Computed values

Formula, Symmetry, System, lab value, Theory, Remark, Result
TaWS3Se, P3m1, -, -, PBE+D3(BJ), -, heat of formation -0.97 eV atom⁻¹
V2WMoS8, P-6m2, -1% uniaxial strain along [1-100], -, PBE+D3(BJ), -, "N(E) within ~0.4 eV of E_F 0.300 states/eV per atom; spin polarisation in the vicinity of the Fermi level -18.04 %; maximum site-projected spin moment 0.595 μB; strain energy 1.082 meV/atom; uniaxial stress (+ tensile, − compressive) -2.042 GPa"
trigonal ScBN₂, P3m1, -, -, DFT-PBEsol, -, length of lattice vector a 3.044 Å; lattice parameter c 4.981 Å; density ρ 3.481 g/cm^3; mean distance to the closest neighbouring atom 1.688 Å
Ba2SnTiO6, P4/mmm, -1% biaxial strain in the (001) plane, -, rigid-ion Morse (force field), -, strain energy 2.210 meV/atom; half-trace of the in-plane stress tensor (compression negative) -2.679 GPa
monoclinic ZnSnO₃, C2/m, -1% uniaxial strain along [010], -, rigid-ion Morse (force field), -, "strain energy 0.921 meV/atom; uniaxial stress (+ tensile, − compressive) -2.440 GPa"
rhombohedral ZrNb₅N₆, R32, -, -, LAK, -, theoretical band gap 0.00 eV
Sb₂SeTe₂, -, "isolated sheet, +1.5% biaxial strain in its plane", -, DFT-PBEsol, -, mean distance to the closest neighbouring atom 2.949 Å; height difference Δz between the highest and lowest atoms 7.113 Å; minimum distance from Se to its nearest neighbors 2.816 Å; longest Se bond length in the first coordination shell 2.816 Å
SnS, -, sheet, -, DFT (LDA), -, electron affinity (EA) 3.75 eV
tetragonal Cu₄CoPtNi₂, P4/mmm, -, -, DFT-PBE, doubtful: it includes the strain energy of another functional's geometry, heat of formation 0.06 eV atom⁻¹
orthorhombic SiGe, Pmma, +2.4% biaxial strain in the (100) plane, "Si0.5Ge0.5 (diamond-type random alloy, Fd-3m): highest zone-centre phonon = 490 cm⁻¹ (film, 300 K, Raman scattering)", DFT-PBE, without LO-TO splitting, top zone-centre optical mode 455 cm-1
tetragonal W₄N₃, I4/mmm, -, -, DFT-r2SCAN, -, theoretical band gap 0.00 eV
tetragonal Co₆GaAl, P4/mmm, at 1.5 GPa, -, PW91, -, N(E) within ~0.2 eV of E_F 1.542 states/eV per atom; spin polarisation in the vicinity of the Fermi level -79.52 %; maximum site-projected spin moment 1.362 μB
cubic VGa₃, Pm3̄n, at 15 GPa, -, WC, not the ground state, magnetization M 0.11 Bohr magnetons per atom
TmLa, P-6m2, -, -, MACE-MPA-0 (machine-learned potential), -, lowest Γ-point phonon frequency excluding acoustic modes (imaginary reported as negative) 46.45 cm-1
tetragonal PdFe, P4/mmm, on the lattice of NiFe, -, r²SCAN+rVV10, -, theoretical band gap 0.00 eV
Zn4TeSe3, P-43m, at 8 GPa, -, DFT-PBE, doubtful, average electronic part of the relative permittivity 7.638; orientationally averaged refractive index in the long-wavelength limit 2.764
Ga2AsBi, P-4m2, -, -, DFT-r2SCAN, -, density ρ 7.793 g/cm^3; mean distance to the closest neighbouring atom 2.743 Å; length of lattice vector a 5.313 Å; lattice parameter c 3.196 Å; average nearest-neighbor distance at the 8-coordinate Ga site 3.028 Å
MgSn3O4, P4mm, at 0.5 GPa, -, SCAN, -, m_e* 0.45 m_0
rhombohedral HfZr₃C₃N, R3m, +1.6% biaxial strain in the (0001) plane, -, DFT-PBEsol, -, theoretical band gap 0.00 eV
monoclinic LiNbO₃, C2/m, -, "LiNbO3 (R3c): smallest direct gap = 3.8 eV (single crystal, optical absorption)", DFT-PBEsol, -, theoretical E_g^dir 3.733 eV
InGa3O6, Cm, +1.5% biaxial strain in the (001) plane, -, GFN1-xTB (tight binding), -, strain energy 3.828 meV/atom; half-trace of the in-plane stress tensor (compression negative) 3.373 GPa
cubic GdRu₂, Fd3̄m, +1.2% biaxial strain in the (001) plane, -, WC, -, N(E) within ~0.2 eV of E_F 1.041 states/eV per atom; spin polarisation in the vicinity of the Fermi level 20.99 %; maximum site-projected spin moment 6.974 μB
corundum-type Ga₂O₃, -, -2% uniaxial strain along [0001], "unstrained Ga2O3 (corundum type, R-3c): a = 4.98, c = 13.49 Å; unstrained Ga2O3 (α, R-3c): density = 6.48 g/cm³ (293 K)", DFT-PBEsol, -, length of lattice vector a 5.030 Å; lattice parameter c 13.19 Å; density ρ 6.463 g/cm^3; mean distance to the closest neighbouring atom 1.928 Å; minimum distance from Ga to its nearest neighbors 1.928 Å; longest Ga bond length in the first coordination shell 2.075 Å
In2NP, P-6m2, -, -, DFT-PBE, -, average band velocity magnitude at E_F 2.291 10⁵ m/s